Computed values

## InGa2AlO6 (Cm, No. 8), neutral antisite In on the Ga sublattice (4-fold site), 30-atom cell, from the pure elements
PBEsol results
remark: doubtful: it includes the strain energy of another functional's geometry
defect formation enthalpy ΔHf: 1.5 eV

## WMoS2Se2 (Cm, No. 8), ultrathin sheet, 2 layers
PBE+D3(BJ) results
directionally averaged hole effective mass (harmonic mean): 1.154 m₀

## BiSbTe3, substitutional Sn on the Bi site in a sheet, 1 in 4
LAK results
remark: doubtful: the moment doesn't fit the electron count, so bands are partly filled on this k-mesh
net magnetic moment of the simulation cell (spin only): 0.778 Bohr magnetons
largest local magnetic moment (spin contribution): 0.117 Bohr magnetons

## FePd (iron palladium) (P63/mmc, No. 194), (10-10) slab, 4.6 Å film
PBEsol results
surface energy per unit area: 1.8 J m⁻²

## zinc-blende ZnSe (F-43m), (110) surface, 12.0 Å film
PBE results
VBM depth below vacuum: 5.7 eV
lab value: ionisation energy 6.82 eV ((110) face)

## CoNi2Si6 (Immm), (100) surface, 7.6 Å film
r2SCAN results
remark: doubtful: it includes the strain energy of another functional's geometry
surface energy per unit area: 1.6 J m⁻²

## Al2Cu (C2/m), (001) surface, 18.0 Å film
PBE results
surface energy per unit area: 0.7 J m⁻²

## GeSi5C5Sn (P3m1, No. 156)
GFN1-xTB (tight binding) results
electronic density of states near the Fermi level (within about 0.4 eV): 0.079 states/eV per atom

## Ge3N4 (germanium nitride) (I-43d, No. 220), substitutional C on the N site, 6.25% C
PBE results
unit-cell parameter a: 6.897 Å
mean dopant-site bond length (CN = 3): 1.917 Å
relative change in volume per atom: 1.026 %

## MoB2 (molybdenum diboride) (P63/mmc, No. 194), substitutional S on the B site (site 2 of 3), 1 in 32
PBE results
substitution energy E_sub: 6.2 eV

## BN (boron nitride) (Fmm2, No. 42), ultrathin sheet, 1 layer
r2SCAN results
remark: doubtful: it includes the strain energy of another functional's geometry
formation energy from the elements: -1.4 eV/atom

## Ga2Al2P3As (Cm, No. 8), (0 1 0) slab, 3.9 Å film
r2SCAN+rVV10 results
remark: doubtful: it includes the strain energy of another functional's geometry
surface energy per unit area: 0.8 J m⁻²

## ScTaGaAl (Pmm2, No. 25), (1 1 0) slab, 7.1 Å film
PBE results
remark: doubtful: it includes the strain energy of another functional's geometry
surface energy per unit area: 1.4 J m⁻²

## Ga2Al3P3As2 (R3m, No. 160), (11-20) slab, 5.9 Å film
PET-MAD-S 1.6 (machine-learned potential) results
surface energy per unit area: 0.9 J m⁻²

## Sn3SeTe2 (P-3m1), (10-10) surface, 3.8 Å film
LDA results
WF: 4.6 eV

## zincblende cadmium sulfide, neutral Cd monovacancy, 32-atom cell
PBEsol results
remark: doubtful: the moment doesn't fit the electron count, so bands are partly filled on this k-mesh
net magnetic moment of the simulation cell (spin only): 0.642 Bohr magnetons
largest local magnetic moment (spin contribution): 0.061 Bohr magnetons